monoclinic titanium tin telluride (TiSnTe4) in #10 | rev-vdW-DF2 | average DOS within approximately ±0.2 eV of the Fermi level: 0.559 states/eV per atom
zinc-blende copper(I) chloride in #216 | PBE+U | average volume per atom: 20.3 Å3/atom [observed: volume 19.90 Å³/atom (diffraction)]
ordered W0.5Mo0.5S2, two-dimensional structure, uniaxial strain of +1% in the sheet plane, transverse to the shortest primitive vector | PBEsol | a: 3.141 Å | b lattice parameter: 5.708 Å | mean nearest-neighbour distance: 2.402 Å | z_max − z_min of the atomic positions: 3.458 Å | smallest first-neighbour distance of molybdenum: 2.374 Å | longest Mo–X distance (X = first-shell neighbor): 2.757 Å
tetragonal ScGeSbTe4 in #119, (001) biaxial strain, ε = -1.5% | PBE | avg. in-plane stress (+ = tension): -2.176 GPa
monoclinic Ni2Pt2GeSi3 in #6, (001) biaxial strain, ε = -1.6% | r2SCAN | average DOS within approximately ±0.2 eV of the Fermi level: 0.239 states/eV per atom
orthorhombic cesium cadmium chromium fluoride (CsCdCrF6) in #74 | PBE+U | average volume per atom: 18.1 Å3/atom
tetragonal strontium titanium iridium oxide (Sr2TiIrO6) in #127 | PBE+U (remark: doubtful: it includes the strain energy of another functional's geometry) | energy difference ΔE with respect to the I4/m ordered configuration: 5.720 meV atom⁻¹
hexagonal indium gallium aluminum oxide (In2GaAlO6) in #187, ε_[0001] = -1.6%, uniaxial | PBE | CBM effective mass: 0.22 mₑ
orthorhombic Al3B3As4P2 in #38 | PET-OMat-S+D3(BJ) (machine-learned potential) | average volume per atom: 19.9 Å3/atom
AgCuCl2 in P3m1, at 6 GPa | PBEsol | theoretical electronic band gap: 0.45 eV
Li2TaSbO6 in P4/m | PET-OMat-S (machine-learned potential) | bulk modulus: 151 GPa
orthorhombic NbW6 intermetallic in #69, ε_[100] = -1%, uniaxial | PET-MAD-S 1.6 (machine-learned potential) | strain energy Es: 1.511 meV atom⁻¹ | uniaxial stress σ (positive in tension): -2.997 GPa
trigonal AuSb2GaTe5 in #164, [0001], [1-100] shear strain component = +1.5% | LDA | average DOS within approximately ±0.4 eV of the Fermi level: 0.484 states/eV per atom
monoclinic ordered Ge0.125Si0.875 in #12, (010) biaxial strain, ε = -0.75% | MACE-MPA-0 (machine-learned potential) | average volume per atom: 20.6 Å3/atom
tetragonal sodium iron bromide (NaFeBr4) in #123 | r2SCAN | enthalpy of formation: -0.94 eV/atom
tetragonal MnZn3 intermetallic in #123 | PBE | average volume per atom: 13.8 Å3/atom [observed: MnZn3 (Pm-3m): volume 14.38 Å³/atom (diffraction)]